Calculated properties

DFT (r2SCAN) gives a (100) slab of CrNbO₄ [I4̄m2] (7.7 Å thin film) an ionization potential (IP) of 5.5 eV. PBE+D3(BJ) predicts that a 2D form of ordered InTe₀.₅Se₀.₅ [R3m] (number of layers: 3) (remark: doubtful) has an ionization potential (IP) of 4.8 eV. DFT (LDA) predicts that a sheet of CdCl2-type NiCl2 [R-3m] (1 layer) has an ionization potential (IP) of 6.4 eV. DFT (LDA) gives the (11-20) surface of MgCdZn2O4 [P3m1] (6.6 Å film) an ionization potential (IP) of 5.8 eV. HSE06@PBE predicts that the (11-20) surface of InGaN2 [P3m1] (10.1 Å film) has an ionization potential (IP) of 6.1 eV. DFT (PBEsol) predicts that the (11-20) surface of Li3LaCSe [P3m1] (10.1 Å film) has an ionization potential (IP) of 3.0 eV. DFT (r2SCAN) gives a (110) film of CsCl (about 8 Å thick, with Ag for the outermost Cs) an ionization potential (IP) of 7.2 eV. r²SCAN+D3(BJ) gives a sheet of 24H-CdI2 [P3m1] (3 layers) an ionization potential (IP) of 6.6 eV. SCAN gives a 2D form of CdCl₂ [R3̄m] (number of layers: 2) an ionization potential (IP) of 8.4 eV. SCAN predicts that the (0001) surface of alpha-quartz GeO2 [P3221] (11.4 Å film) has an ionization potential (IP) of 8.7 eV. HSE06@PBE predicts that a (110) slab of diamond cubic Si [Fd3̄m] (d_slab = 9.6 Å, hydrogen termination) has an ionization potential (IP) of 5.1 eV. DFT (r2SCAN) predicts that the (010) surface of GaAlN2 [Pmc21] (5.5 Å film) has an ionization potential (IP) of 5.9 eV. DFT (PBE) gives the (010) surface of InGaAlN3 [Cm] (14.7 Å film) an ionization potential (IP) of 5.2 eV. DFT (LDA) predicts that a (001) slab of CaC2-type BaO₂ (3.5 Å thin film) has an ionization potential (IP) of 4.6 eV. RPBE gives neutral Te on the Se site (3-fold site) in a sheet of GeSb₂Se₂Te₂ (28-site supercell) (remark: doubtful) an ionization potential (IP) of 5.5 eV. DFT (r2SCAN) gives a (100) slab of ordered Sn₀.₂₅Si₀.₇₅ [C2/m] (d_slab = 9.9 Å, hydrogen termination) an ionization potential (IP) of 4.8 eV. DFT (LDA) predicts that a 2D form of Sb₂Te₃ [Pnma] (1 layer thick) has an ionization potential (IP) of 4.9 eV. LAK gives a substitutional Se impurity at the I site in a sheet of ordered SbSBr₀.₅I₀.₅ (doped with 25% selenium) (remark: doubtful) an ionization potential (IP) of 5.4 eV. HSE06@PBE gives a (112̄0) slab of Mg₂ZnSTe₂ [P3m1] (8.7 Å thin film) an ionization potential (IP) of 6.2 eV. hybrid DFT (HSE06) gives a (112̄0) slab of Ga₂AlAs₃ [P3m1] (4.0 Å thin film) an ionization potential (IP) of 5.8 eV. PBEsol+D3(BJ) predicts that a sheet of Sb2TeS2 has an ionization potential (IP) of 5.1 eV. rev-vdW-DF2 gives a (11-20) film of AlBN2 (about 7 Å thick, with P for the outermost N) an ionization potential (IP) of 5.5 eV. r²SCAN+D3(BJ) gives a 2D form of ZrSSe [P3m1] (number of layers: 5) (remark: doubtful) an ionization potential (IP) of 6.0 eV. DFT (LDA) gives the (11-20) surface of wurtzite HgSe [P63mc] (8.7 Å film) an ionization potential (IP) of 5.5 eV. In the lab, HgSe (F-43m) shows an ionisation energy of 5.8 eV (photoelectric threshold). AM05 gives a (100) slab of ordered Ga₀.₂Al₀.₈Sb [Imm2] (8.7 Å thin film) an ionization potential (IP) of 4.6 eV. DFT (PBEsol) predicts that a 2D form of ordered Zr₀.₅Ti₀.₅S₃ (remark: doubtful) has an ionization potential (IP) of 5.8 eV. DFT (PBEsol) gives a (100) slab of Cs₂CuNbSe₄ [Fddd] (5.7 Å thin film) an ionization potential (IP) of 3.9 eV. HSE06@PBE predicts that a 2D form of YCl₃ [C2/m] (number of layers: 2) has an ionization potential (IP) of 9.3 eV. PBE+D3(BJ) predicts that a 2D form of ordered W₀.₅Mo₀.₅Se₂ [Pmma] (number of layers: 3) has an ionization potential (IP) of 4.9 eV. PW91 gives a (101̄0) slab of wurtzite ZnO (8.4 Å thin film) an ionization potential (IP) of 5.8 eV. In the lab, it shows an ionisation energy of 7.82 eV ((10-10) face). PBEsol+D3 gives a (100) slab of Ga₂S₃ [Imm2] (5.4 Å thin film) an ionization potential (IP) of 5.9 eV. DFT (r2SCAN) gives a (001) slab of In₂O₃ [C2/c] (7.9 Å thin film) an ionization potential (IP) of 6.6 eV. Experimentally, In2O3 (Ia-3) has an ionisation energy of 8.15 eV.